Computed values

## molybdenum diarsenide (C2/m, monoclinic)
PBEsol results
B0: 156 GPa

## Sr3BaS4 (P4/mmm, tetragonal)
PBEsol results
B0: 51 GPa

## ZnIrTiMg (F-43m, cubic)
PET-OMAD-S (machine-learned potential) results
B0: 143 GPa

## CsScSe2 (R-3m)
PBEsol results
B0: 43 GPa

## scandium aluminate (R3c, rhombohedral)
PET-OMAD-S (machine-learned potential) results
B0: 185 GPa
expt.: ScAlO3 (orthorhombic perovskite, Pnma): bulk modulus 218 GPa (298 K)

## CdLaSi2 (P-3m1, trigonal)
HSE06 results
B0: 70 GPa

## Cs3NbSe3Te (R3m)
MACE-MPA-0 (machine-learned potential) results
B0: 12 GPa

## Al2GaSc2N5 (R-3m, rhombohedral)
PET-MAD-S 1.6 (machine-learned potential) results
B0: 232 GPa

## Zr3Ti3Al2Si (P-62m)
PBEsol results
B0: 122 GPa

## AuCu (R-3m)
PBEsol results
B0: 171 GPa
expt.: AuCu (alloy, Fm-3m): bulk modulus 163 GPa ((C11+2C12)/3 from measured elastic constants)

## ZnMg2N2 (C2/m, monoclinic)
SevenNet-l3i5 (machine-learned potential) results
B0: 88 GPa

## Zr2InScC4 (Cmmm, orthorhombic)
PBEsol results
B0: 192 GPa

## Rh4ScMg (F-43m, cubic)
PET-OMAD-S (machine-learned potential) results
B0: 183 GPa

## MoWNb4 (P-3m1, trigonal)
HSE06 results
B0: 215 GPa

## Mo3SSe3Te2 (P3m1, trigonal)
rVV10 results
B0: 44 GPa

## Au2PdNiSb8 (I4/mmm, tetragonal)
PBEsol results
B0: 90 GPa

## AlIn4Sb2P3 (Cm, monoclinic)
PET-OMAD-S (machine-learned potential) results
B0: 56 GPa

## SnCdPb2S4 (R-3m, rhombohedral)
PET-OMat-S (machine-learned potential) results
B0: 56 GPa

## InZnCsF6 (P312, trigonal)
PBEsol results
B0: 32 GPa

## hafnium germanate (I-4m2, tetragonal)
PBEsol results
B0: 185 GPa
expt.: HfGeO4 (I41/a): bulk modulus 242 GPa (high-pressure angle-dispersive powder X-ray diffraction)

## Zn3Mg3S2Te4 (P1, triclinic)
HISS results
B0: 51 GPa

## CaB2HfO6 (R-3c)
PBEsol results
B0: 120 GPa

## SrMgAg5 (I-4m2)
PBEsol results
B0: 72 GPa

## GaInK2H4 (Amm2, orthorhombic)
MACE-MPA-0 (machine-learned potential) results
B0: 18 GPa